Q: What does r2SCAN+D3 give for LaLuBr2F4 (space group R3m, rhombohedral)?
A: The ΔE_f is -3.67 eV atom⁻¹.

Q: What does r2SCAN give for LiMg2Ga (space group Fm-3m, cubic)?
A: The ΔE_f is -0.20 eV atom⁻¹.

Task: estimate the PBE result for B33 HfPt (space group Cmcm, orthorhombic).
Answer: ΔE_f -1.12 eV atom⁻¹
Experiment gives it a formation enthalpy of -226 kJ/mol (experimental value quoted from Gachon et al.).

Task: estimate the r2SCAN result for Lu3Pt (space group Pnma, orthorhombic).
Answer: ΔE_f -0.77 eV atom⁻¹

Task: estimate the r2SCAN result for Li2Zn3S4 (space group P-4m2).
Answer: ΔE_f -1.10 eV atom⁻¹

Q: What does r2SCAN give for Pt2I3Cl (space group P21, monoclinic)?
A: The ΔE_f is -0.28 eV atom⁻¹.

Task: estimate the r2SCAN result for LaPdGe (space group I41md, tetragonal).
Answer: ΔE_f -1.01 eV atom⁻¹

Task: estimate the r2SCAN+rVV10 result for ThCoSi3 (space group I4mm, tetragonal).
Answer: ΔE_f -0.66 eV atom⁻¹

Q: What does r2SCAN give for Ti2SnH3 (space group P4/nmm)?
A: The ΔE_f is -0.40 eV atom⁻¹.

Task: estimate the r2SCAN+U result for Ba2NiCoO6 (space group C2/m, monoclinic).
Answer: ΔE_f -1.92 eV atom⁻¹

Q: What does PBE give for CeRh2Si2 (space group I4/mmm, tetragonal)?
A: The ΔE_f is -1.06 eV atom⁻¹.

Task: estimate the r2SCAN result for BaTaO3 (space group Pm-3m).
Answer: ΔE_f -3.14 eV atom⁻¹

Q: What does r2SCAN give for HgWO4 (space group C2/c, monoclinic)?
A: The ΔE_f is -1.71 eV atom⁻¹.
Measurements on HgWO4 (C2/c) find a formation enthalpy of -937 kJ/mol (298 K).

Task: estimate the r2SCAN+rVV10 result for InAsO4 (space group P21/c, monoclinic).
Answer: ΔE_f -1.58 eV atom⁻¹
As measured, InAsO4 (phase not stated) has a formation enthalpy of -233.8 kcal/mol (298 K).

Q: What does r2SCAN give for Pt5Ga (space group P63/mcm, hexagonal)?
A: The ΔE_f is -0.23 eV atom⁻¹.

Q: What does r2SCAN give for DyMgPd (space group P-62m, hexagonal)?
A: The ΔE_f is -0.70 eV atom⁻¹.

Task: estimate the r2SCAN+U result for Pb2NiF6 (space group I4/mmm, tetragonal).
Answer: ΔE_f -2.49 eV atom⁻¹

Task: estimate the r2SCAN result for BaRhGe (space group Pnma, orthorhombic).
Answer: ΔE_f -0.70 eV atom⁻¹

Q: What does r2SCAN give for SrAlO(BO3) (space group Pccn, orthorhombic)?
A: The ΔE_f is -3.06 eV atom⁻¹.

Task: estimate the r2SCAN result for La2MgO4 (space group Cmce).
Answer: ΔE_f -3.44 eV atom⁻¹

Q: What does r2SCAN+rVV10 give for La2Rh3 (space group Cmce)?
A: The ΔE_f is -0.66 eV atom⁻¹.

Q: What does r2SCAN give for Si(SeO3)2 (space group Pa-3)?
A: The ΔE_f is -1.46 eV atom⁻¹.

Task: estimate the r2SCAN result for Co2VSi (space group F-43m).
Answer: ΔE_f -0.19 eV atom⁻¹

Task: estimate the r2SCAN result for paraelectric BaAl2O4.
Answer: ΔE_f -3.32 eV atom⁻¹
In the lab, BaAl2O4 (hexagonal, P63) shows a formation enthalpy of -2324.2 kJ/mol (298 K).

Q: What does PBEsol give for Ba3Lu2O5Se (space group P4/mmm, tetragonal)?
A: The ΔE_f is -2.99 eV atom⁻¹.

Task: estimate the r2SCAN+rVV10 result for K2SnTe2 (space group Pnma).
Answer: ΔE_f -0.83 eV atom⁻¹

Task: estimate the r2SCAN+rVV10 result for Cs2SnF4 (space group I4mm).
Answer: ΔE_f -2.74 eV atom⁻¹

Q: What does r2SCAN+rVV10 give for ThRuSi3 (space group I4mm, tetragonal)?
A: The ΔE_f is -0.76 eV atom⁻¹.

Q: What does r2SCAN give for Ni3OsIr2Pt2 (space group Pmm2, orthorhombic)?
A: The ΔE_f is 0.02 eV atom⁻¹.

Q: What does HSE06+D3 give for Cu3TaTe2Se2 (space group Cmm2, orthorhombic)?
A: The ΔE_f is -0.25 eV atom⁻¹.

Task: estimate the r2SCAN result for antiperovskite SrPt3P.
Answer: ΔE_f -0.94 eV atom⁻¹

Task: estimate the r2SCAN result for PrScPt (space group I4/mmm, tetragonal) (no spin).
Answer: ΔE_f -0.95 eV atom⁻¹